Simulation summary

DFT-r2SCAN predicts that RhPdPt6 (space group No. 123) has a magnetic moment of 0.49 μB per atom. DFT-r2SCAN gives Sr2Pt5Ag5 (space group No. 47) a reflectance (450 nm) of 54 %, a reflectance (550 nm) of 57 %, a reflectance (633 nm) of 60 % and a reflectance (650 nm) of 60 %. r2SCAN+rVV10 predicts that RbKNaCl3 (space group No. 11) has an electron effective mass of 0.45 electron masses. r2SCAN+rVV10 shifted to the HSE06 gap predicts that C30H22Br8Cd2N4O12 (space group No. 2) has a refractive index at 589 nm (at 26° from b) of 1.70, a refractive index at 589 nm (at 51° from a) of 1.89 and a refractive index at 589 nm (at 15° from c) of 1.96. r2SCAN+rVV10 predicts that Sc2CF2 (space group R-3m) has an energy above hull of 21 meV/atom, a cohesive energy of 6.29 eV/atom and a density of 3.58 g/cm³. r2SCAN+U gives LiMnO2 (space group No. 59) an elastic constant (C11) of 394 GPa, an elastic constant (C12) of 71.1 GPa, an elastic constant (C13) of 43.8 GPa, an elastic constant (C22) of 139 GPa, an elastic constant (C23) of 61.9 GPa and an elastic constant (C33) of 234 GPa. DFT-r2SCAN predicts that Y(OH)3 (space group No. 148) has a volume of 10.3 Å³ per atom. When Y(OH)3 (P63/m) is measured, the volume is 8.59 Å³/atom (diffraction). r2SCAN shifted to the HSE06 gap gives Rb2Zn(H2P2O7)2·2H2O (space group No. 2) a refractive index at long wavelengths of 1.52, an electronic permittivity of 2.32, a refractive index at 589 nm of 1.53, a birefringence at long wavelengths of 0.042, a birefringence at 589 nm of 0.043 and a Abbe number of 86. DFT-r2SCAN predicts that CeNiRuGe2 (space group No. 129) has a magnetic moment of 0.00 μB per atom. DFT-r2SCAN gives CaBi2GaO6 (space group No. 146) an electron density of states mass of 0.93 m_e, an effective density of conduction states at 300 K of 2.3e+19 per cm³, a distance to the next conduction band of its spin of 3.60 eV, a distance to the conduction bottom of the other spin of 3.20 eV, a hole mass of 8.1 m_e and a hole density of states mass of 11 m_e. r2SCAN+SOC gives Zn2CoAsO6 (space group No. 15) a r2SCAN gap with the coupling of 2.26 eV. DFT-r2SCAN gives Co2NiSi2 (space group No. 127) a volume of 10.8 Å³ per atom. DFT-r2SCAN gives Ba2Pt4GaGe3 (space group No. 115) a width of hyperbolic range of 0.00 eV and a mean interband ε2 from 800 to 2500 nm of 37. r2SCAN+rVV10 predicts that ZnHCl (space group P21/c) has a nearest neighbours (Zn–H) of 1.65 Å and a nearest neighbours (Zn–Cl) of 2.29 Å. DFT-r2SCAN gives LiRhPtGa (space group No. 216) a mean Bader charge (Li) of 0.84 e, a mean Bader charge (Rh) of -0.51 e, a mean Bader charge (Pt) of -1.04 e and a mean Bader charge (Ga) of 0.70 e. DFT-r2SCAN predicts that Ni10SnP3 (space group P-3m1) has an absorption of a small sphere in water (400 to 700 nm) of 19 μm²/μm³ and an absorption of a small sphere in water (700 to 1350 nm) of 5.0 μm²/μm³.